RbMnSe2 (I-4m2): calculated and measured properties

Lattice constant c. Calculations give 14.41 Å with r2SCAN. Measurements give 14.033 Å (diffraction).

Lattice constant a. Calculations give 3.971 Å with r2SCAN. Measurements give 4.266 Å (diffraction).